First-principles data

Sr2Co2O5 [Ima2] by r2SCAN → elastic stiffness c44 47.9 GPa, elastic stiffness c66 56.9 GPa
La5Ge3 [P63/mcm] by BLYP → μ_spin(La) 0.00 Bohr magnetons
ZnSc2S4 [Fd-3m] by r²SCAN0 → formation enthalpy -1.97 eV atom⁻¹
LiNbO3-type lithium metatantalate by PBE0 → computed smallest valence-to-conduction band separation at the same k-point 6.21 eV [experiment: smallest direct gap = 4.9 eV (298 K)]
magnetoplumbite (lead hexaferrite) by r²SCAN+U → cell parameter a 5.906 Å, c-axis length 23.056 Å [experiment: a = 5.877, c = 23.02 Å (M-type hexagonal ferrite)]
orthorhombic cobalt monophosphide by HSE06 → elastic stiffness c33 352 GPa, elastic stiffness c44 108 GPa, elastic stiffness c66 122 GPa
thallium lead triiodide [Cmcm] by r²SCANh → computed smallest valence-to-conduction band separation at the same k-point 3.02 eV [experiment: band gap = 2.25 eV (single crystal)]
NaH [Fm-3m] by r²SCAN+rVV10 → formation enthalpy -0.30 eV atom⁻¹ [experiment: formation enthalpy = -13.6 kcal/mol (298 K)]
AlN [F-43m] by PET-OMat, harmonic, on a structure that the potential relaxed and DFT didn't → ωTO(Γ) 635 cm^-1 [experiment: zone-centre TO phonon = 655 cm⁻¹ (zincblende)]
VCo₃ [P6₃/mmc] by r2SCAN → μ_spin(V) 1.21 Bohr magnetons, μ_spin(Co) 1.20 Bohr magnetons
full-Heusler Ni₂VSn by vdW-DF-cx → cell parameter a 5.981 Å [experiment: a = 6.04 Å (L2_1)]
CdI2-type titanium(II) chloride [P3̄m1] by r2SCAN (remark: it relaxed far from the starting structure) → cell parameter a 3.691 Å, c-axis length 12.632 Å [experiment: a = 3.561, c = 5.875 Å]